DFT results

Compound, Space group, System, lab value, Theory, Remark, Result
NiTiGe half-Heusler, -, -, -, DFT-PBEsol, -, V/N 14.6 Å³ per atom
Pt3Ni, -, "(100) film, about 8 Å thick", -, DFT-r2SCAN, -, D(E) averaged from about 0.2 eV below to about 0.2 eV above EF 1.179 states/eV per atom; spin polarisation of the electronic states near the Fermi level -43.86 %; maximum local spin moment 1.054 Bohr magnetons
AlIn3P3As, "Cm, No. 8", "neutral missing arsenic atom (site 2 of 2), 32-atom host supercell", -, DFT-r2SCAN, -, mean radial displacement of the defect's first coordination shell (positive outward) -0.087 Å; maximum host-atom displacement 0.649 Å
NiAs-type MgTe, -, "substitutional beryllium impurity at the magnesium site, 5.56% Be substitution", undoped MgTe (phase not stated): band gap 3.49 eV, DD-r2SCANH, -, calculated largest spacing between adjacent energy levels near the Fermi level 1.880 eV; calculated energy separation between the highest filled and lowest empty states 1.880 eV
Pd3NbMg2, "P4/mmm, No. 123", -, -, PET-MAD-S 1.6 (machine-learned potential), -, second-order elastic constant C44 73.93 GPa; Poisson's ratio (Hill) 0.320; isotropic aggregate VP 4.600 km s⁻¹; polycrystalline transverse sound velocity 2.365 km s⁻¹; Debye temperature from elastic constants 313.9 K
MgCd2STe2, Cm, -, -, DFT-r2SCAN, -, calculated largest spacing between adjacent energy levels near the Fermi level 1.509 eV; calculated energy separation between the highest filled and lowest empty states 1.509 eV
HfAu, "P4/nmm, No. 129", "neutral hydrogen interstitial defect, 32-atom supercell, elemental reference states", -, TM, doubtful: it includes the strain energy of another functional's geometry, formation energy -0.86 eV
PtPdTe3S, P3m1, -, -, r2SCAN+D3(BJ), "doubtful: the average over energy may be far from the value at the Fermi level itself, and can even change the other way", D(E) averaged from about 0.2 eV below to about 0.2 eV above EF 0.461 states/eV per atom
Cd4Pd4Sr5Ba, "C2, No. 5", -, -, PET-OMat-S (machine-learned potential), -, enthalpy of formation -0.46 eV/atom
PdSc3O, "Cmcm, No. 63", "neutral missing scandium atom (14-fold site), 30-atom host supercell", -, DFT-r2SCAN, -, D(E) averaged from about 0.4 eV below to about 0.4 eV above EF 0.764 states/eV per atom
TaGe2, "P6222, No. 180", "substitutional nickel impurity at the germanium site (site 2 of 2), 5.56% Ni substitution", -, DFT-HSE06, -, D(E) averaged from about 0.4 eV below to about 0.4 eV above EF 0.254 states/eV per atom
GaMg3, "Pm-3m, No. 221", "(111) facet, 7.5 Å thick film", -, DFT-r2SCAN, -, specific surface energy 0.63 J/m^2
cotunnite-type CaH2, Pnma, -, "volume 12.23 Å³/atom (293 K, diffraction)", DFT-PBEsol, -, V/N 11.4 Å³ per atom
La4Cu2O, I4/mmm, "(100) surface, 12.3 Å film", -, DFT-HSE06, doubtful: it includes the strain energy of another functional's geometry, specific surface energy 0.88 J/m^2
Ti3ZrC2Se2, "P3m1, No. 156", -, -, PBE0, -, calculated energy separation between the highest filled and lowest empty states 0.000 eV
Al3Ga2AsSb4, "P1, No. 1", "substitutional lead impurity at the aluminum site (site 2 of 3), substituted fraction x = 1/12", -, DFT-PBEsol, -, calculated largest spacing between adjacent energy levels near the Fermi level 0.247 eV; calculated energy separation between the highest filled and lowest empty states 0.000 eV
ordered SnS1.5Te0.5, "P3m1, No. 156", "substitutional antimony impurity at the tellurium site, substituted fraction x = 1/4", -, rev-vdW-DF2, -, substitutional energy 0.37 eV
SbAuF6, "P-1, No. 2", "neutral missing gold atom, 32-atom supercell, elemental reference states", -, DFT-PBEsol, -, formation energy -0.97 eV
Al5Mo, "R-3c, No. 167", "substitutional mercury impurity at the aluminum site (next to 9 Al and 3 Mo), substituted fraction x = 1/40", -, DFT (LDA), doubtful: it includes the strain energy of another functional's geometry, substitutional energy 0.86 eV
Zn2Cd3MgO6, "Cm, No. 8", "neutral hydrogen interstitial defect, 24-atom supercell, elemental reference states", -, PBEsol+D3(BJ), doubtful: it includes the strain energy of another functional's geometry, formation energy -0.07 eV
Ga4As3Bi, "C2, No. 5", "substitutional indium impurity at the gallium site (next to 2 As and 2 Bi), substituted fraction x = 1/24", -, CAM-B3LYP, doubtful, calculated largest spacing between adjacent energy levels near the Fermi level 1.525 eV; calculated energy separation between the highest filled and lowest empty states 1.525 eV
ordered Cd0.5Zn0.5Se, "I-42d, No. 122", -, "Cd0.5Zn0.5Se (alloy, F-43m): band gap 2.1 eV (experimental value quoted from Adachi's 2009 compilation)", DD-r2SCANH, -, calculated largest spacing between adjacent energy levels near the Fermi level 2.220 eV; calculated energy separation between the highest filled and lowest empty states 2.220 eV
Al2La3Mg, "P-3m1, No. 164", "(10-10) facet, 9.3 Å thick film", -, r2SCAN+D4, -, specific surface energy 1.01 J/m^2
Heusler GaCo2Hf, -, "neutral antisite hafnium on the gallium sublattice, 32-atom host supercell", -, DFT-r2SCAN, -, D(E) averaged from about 0.4 eV below to about 0.4 eV above EF 0.381 states/eV per atom; spin polarisation of the electronic states near the Fermi level 57.85 %; total magnetization of the cell 9.002 Bohr magnetons; maximum local spin moment 0.838 Bohr magnetons